Compound  Symmetry  System  Functional  Remark  Computed E_gap [eV]  experiment
SnGeTe4  Cmmm  -  HSE03  -  0.00  -
alpha-AlH3  -  biaxial ε_∥ = -0.8%, (0001) plane  HSEsol  -  3.15  unstrained AlH3 (R-3c): optical gap 3.72 eV (powder, UV-vis diffuse reflectance absorption edge)
Al6N5P  Cm  -  HSEsol  -  1.55  -
chalcopyrite GaAgSe2  -  under uniaxial strain of +1.6% in the [100] direction, other dimensions fixed  PBE0@PBE  -  1.85  unstrained GaAgSe2 (chalcopyrite, I-42d): band gap 1.83 eV (300 K)
MnCdTe2  R3m  -  DFT-PBE  not the ground state  0.40  MnCdTe2 (alloy, F-43m): band gap 2.2 eV (293 K, optical absorption edge)
Al4Te2SeS  Pm  biaxial ε_∥ = +1%, (100) plane  HSE06@PBE  -  2.08  -
M'-TaYO4  P2/c  biaxial ε_∥ = -0.75%, (001) plane  DFT (LDA)  -  3.96  unstrained TaYO4 (P2/c): band gap 5.1 eV (powder, absorption edge and luminescence excitation)
Mg3CTe  Pm-3m  -1.2% biaxial strain in the (001) plane  HSE06@PBE  -  1.31  -
TiPbO3  Pm-3m  lattice parameters set to PbHfO3 values  PBE0  -  3.55  -
HfWTi2O8  Cmmm  -1% uniaxial strain along [100]  DFT-r2SCAN  -  0.00  -
4H-SiC  -  relaxed from P63mc polymorph 2  DFT (LDA)  -  2.27  band gap 3.26 eV (4H, indirect)
NiPS3  C2/m  +2.4% uniaxial deformation along [010]  PBE+D3(BJ)  not the ground state  0.00  NiPS3 (C2/m): optical gap 1.8 eV (roughly, the onset of absorption above weak d–d peaks, between 10 and 400 K, by spectroscopic ellipsometry, on a single crystal)
Ta2O5  Cmmm  +1% biaxial strain in the (100) plane  GLLB-SC  -  4.39  Ta2O5 (phase not stated): band gap 4.0 eV (n-type)
TiSiC2  R3m  -  DFT (LDA)  -  1.20  -
α2-AlTi3  -  -  DFT (LDA)  -  0.00  band gap 0 eV (metallic, no gap)
HfGeSiS6  P2  -  HSE06@PBE  -  2.44  -
CdI2-type HfSe2  -  -1.5% uniaxial deformation along [11-20]  PBEsol0  -  1.48  unstrained HfSe2 (CdI2 type, P-3m1): band gap 1.13 eV (indirect, optical absorption)
MoTaN2  P63/mmc  -  optB88-vdW  -  0.00  -
GeSiO4  Ima2  -  DFT-r2SCAN  -  4.66  -
SnZnAg2Te4  I-42m  -4.5% uniaxial deformation along [001]  HSEsol  -  0.23  -
Sn2Ge2SeTe3  Cm  -1.6% uniaxial deformation along [001]  AM05  -  0.44  -
spinel Rh2CoO4  -  biaxial ε_∥ = -2%, (001) plane  mBJ  -  2.33  -
Zn2SSe  P3m1  biaxial ε_∥ = +4.5%, (0001) plane  PBEsol+D3(BJ)+SOC  -  1.16  -
α-AlF3  R-3c  +1% biaxial strain in the (0001) plane  DFT-r2SCAN  -  8.70  unstrained AlF3 (R-3c): band gap 11.0 eV (approximate value)
ZnBaO2  P3121  -  DFT-r2SCAN  -  2.88  -
AlInO3  C2/m  -  HSE06@PBE  -  3.82  -
Zn4VN4  P-43m  -  HSEsol  -  0.00  -
Fe2Mn3LiO8  R3m  at 6 GPa  DFT-PBE  -  0.00  -
TiHfPbCaO6  P-421m  -  PBEsol+U  -  2.40  -
LaCeTe6  -  2D slab, in-plane ε_xx = ε_yy = +0.5%  DFT-r2SCAN  -  0.00  -
AgPNCl  R3m  -  DFT-PBE  -  0.00  -
InScYN3  I4mm  -  DFT-r2SCAN  -  1.09  -